Formula	Symmetry	Case	measured	Theory	Cell volume per atom [Å³/atom]
orthorhombic Cs2BaSrBi2	Pmn21	-	-	r²SCAN+rVV10	47
tetragonal Pb2ThKrO4	P4/mmm	-	-	r²SCAN+rVV10	22
WO3	P6mm	-	WO3 (P21/c): volume = 13.24 Å³/atom (diffraction)	DFT (r2SCAN)	15
orthorhombic Na2MnS2	Ibam	-	-	DFT (r2SCAN)	21
rhombohedral Re3PS3	R-3	-	-	DFT (r2SCAN)	19
tetragonal K2CoTiO4	I-4	-	-	r²SCAN+U	16
Co3Ni4Cu	I4/mmm	-	-	DFT (r2SCAN)	11
monoclinic WNi2Ir2	C2/m	-	-	DFT (r2SCAN)	13
rhombohedral Hf2ZrNi9	R-3m	-	-	DFT (r2SCAN)	13
KAg2As	I41/amd	-	-	DFT (r2SCAN)	32
Cs4CoO4	P-421c	-	-	DFT (PBE)	28
tetragonal CaSe·2H2O	P4mm	-	-	r²SCAN+rVV10	11
orthorhombic SmAlO3	Pnma	no spin	SmAlO3 (Pnma): volume = 10.46 Å³/atom (diffraction)	DFT (PBE)	11
orthorhombic Ba2SiO4	Pnma	-	volume = 15.84 Å³/atom (diffraction)	hybrid DFT (HSE06)	16
trigonal Ni5W2O12	P-31m	-	-	r²SCAN+U	10
hexagonal LuCo3Si2	P6/mmm	-	-	DFT (PBE)	13
trigonal LuCuP2Se6	P31c	-	-	r²SCAN+rVV10	25
cubic Hf2C	Fd-3m	-	-	DFT (r2SCAN)	16
monoclinic Li2Cu2IrO6	C2/m	-	-	DFT (r2SCAN)	10
HgTh2N2S2	C2/m	-	-	r²SCAN+rVV10	20
cubic LiLuPtAl	F-43m	-	-	DFT (r2SCAN)	17
hexagonal NaPF6	P63/m	-	NaPF6 (Fm-3m): volume = 13.79 Å³/atom (diffraction)	DFT (r2SCAN)	13
β-Cr2N	P-31m	no spin	Cr2N (P-31m): volume = 9.97 Å³/atom (diffraction)	DFT (PBE)	10
tetragonal PdPtBe2	I4/mmm	-	-	DFT (PBEsol)	11
rhombohedral NaZn2InTe4	R-3m	-	-	DFT (r2SCAN)	30
orthorhombic LuNiGa	Pnma	-	-	DFT (r2SCAN)	17
K2LiMnF6	C2/m	-	-	r²SCAN+U	13
orthorhombic CoMoO(PO4)	Pnnm	-	-	r²SCAN+U	13
hexagonal Hf2CuAl3	P63/mmc	-	-	DFT (r2SCAN)	16
CuMgMn4Ge2O12	P1	-	-	DFT (r2SCAN)	10
monoclinic Y3Mn5O12	Pm	-	-	DFT (r2SCAN)	11
monoclinic NaNiCoF6	Cm	-	-	r²SCAN+U	12